DFT results

We ran AK13 on Hf5S6Se4 in C2/m and found that its computed largest gap near EF is 1.532 eV and its computed HOMO-LUMO gap is 1.532 eV. Experiment gives HfS1.2Se0.8 (alloy, CdI2-type layered hexagonal, P-3m1) a band gap of 1.66 eV (300 K, optical absorption).